Within GGA-PBEsol, monoclinic LiNbO3 (C2/m, monoclinic) is found to have a theoretical band gap of 3.66 eV. In the lab, LiNbO3 (R3c) shows an optical gap of 3.91 eV (UV absorption edge at an absorption coefficient of 20 cm-1).
Within MACE-MPA-0 (machine-learned potential), rhombohedral ordered In0.5GaAl0.5O3 (R3, rhombohedral) (uniaxially strained by +1.5% along [0001]) is found to have a mean atomic volume of 10.4 Å³/atom.
Within DFT-LDA, monoclinic Ta3VO10 (Pm, monoclinic) (biaxial ε∥ = +3.6%, (001) plane) (remark: doubtful) is found to have a directional harmonic mean hole mass ⟨1/mh*⟩⁻¹ of 3.043 m₀ and a strain energy of 32.22 meV atom⁻¹.
Within MACE-MPA-0 (machine-learned potential), InAlPBi (R3m) (-4.5% biaxial strain in the (0001) plane) is found to have a mean atomic volume of 28.2 Å³/atom.